First-principles data

Crystal & Symmetry & Theory & Remark & Result & measured \\
\hline
Li$_{2}$Br$_{3}$O$_{2}$(ClO$_{2}$) & P$\bar{1}$ & r2SCAN+rVV10 & without LO-TO splitting & ω$_{max}$(Γ) 855 cm-1 & - \\
KNaO & P4/nmm & r2SCAN+rVV10 & - & total (electronic + ionic) dielectric constant 10.7 & - \\
Na$_{8}$PdBi$_{7}$Sb$_{2}$ & Pmma & r2SCAN+rVV10 & - & net magnetization 0.00 μB/atom & - \\
La2URu3 & P63/mmc & r²SCAN & the magnetic order is undecided & largest atomic magnetic moment 0.36 μB; saturation magnetic polarisation J$_{s}$ 0.03 T; spin polarization ratio at the Fermi energy (absolute value) 24 %; energetic preference for ferromagnetism over the lowest-lying alternative ordering -0.1 meV per magnetic atom & - \\
NaLiS & P2$_{1}$3 & vdW-DF3-opt2 & - & enthalpy of formation -1.23 eV/atom & - \\
K$_{2}$Li$_{2}$TiSe$_{4}$ & P2/c & HSE & - & theoretical lowest direct bandgap 3.24 eV & - \\
Ba$_{2}$ZnSe$_{3}$ & Pnma & r2SCAN+rVV10 & - & enthalpy of formation -1.89 eV/atom & - \\
Na$_{2}$SnSe$_{3}$ & Aea2 & r²SCAN & - & ground-state exciton binding energy including lattice screening 0.0645 eV; radius of the lowest-energy exciton including ionic screening 13.2 Å; phonon-screening-induced relative reduction in E$_{b}$ of the lowest exciton 47 %; 90th-percentile phonon energy weighted by contribution to ionic screening 33 meV; ratio of direct exciton binding energy to highest polar phonon energy 1.93 & - \\
Hf$_{2}$Sc$_{3}$NaCs$_{2}$S$_{10}$ & Cm, No. 8 & r2SCAN+rVV10 & - & total (electronic + ionic) dielectric constant 14.4 & - \\
ordered K$_{0.5}$Li$_{0.5}$F & Pnma & r²SCAN & - & elastic shear modulus 16.7 GPa; Young's modulus E 43.4 GPa & - \\
ZrW$_{2}$B$_{4}$ & Immm & GGA-PBEsol & - & elastic shear modulus 221 GPa; Young's modulus E 536 GPa & - \\
LiMnAs & P4/nmm & r2SCAN+rVV10 & - & largest atomic magnetic moment 4.01 μB; saturation magnetic polarisation J$_{s}$ 0.00 T; energetic preference for ferromagnetism over the lowest-lying alternative ordering -435.5 meV per magnetic atom & ordered moment 3.72 μB (for Mn, at 1.6 K, by neutron diffraction, on a powder) \\
orthorhombic KSCN & - & r²SCAN & - & enthalpy of formation -0.53 eV/atom & formation enthalpy -200.16 kJ/mol (298 K) \\
CsRbAu & C2/m & r²SCAN & - & plasma energy (minimum over polarisation directions) 1.48 eV; planar-surface α$_{s}$ 69 %; light transmittance τ$_{v}$ of a layer of thickness 200 nm under daylight illumination 5 %; ratio of the second-largest to the largest principal plasma energy 0.91 & - \\
CuAuGa$_{8}$ & Cmmm & r²SCAN & - & enthalpy of formation -0.02 eV/atom & - \\
FeTeSe & Pmn2$_{1}$ & r2SCAN, of the electrons alone & - & index of refraction 4.361; birefringence 0.542 & - \\